1. alpha-quartz SiO2 [P3221]: r²SCAN cell volume per atom 12.6 Å³/atom [experiment: volume 12.62 Å³/atom (diffraction)]